{"compound": "Hf2Pd", "space_group": "#139", "method": "PBEsol", "volume [Å³ per atom]": 18.7, "experiment": "volume = 19.48 Å³/atom (diffraction)"}